First-principles data

CsCu2Br3 in Cmcm by HSEsol -> atomic volume 28.6 A^3/atom [experimental value: volume = 29.52 Å³/atom (diffraction)]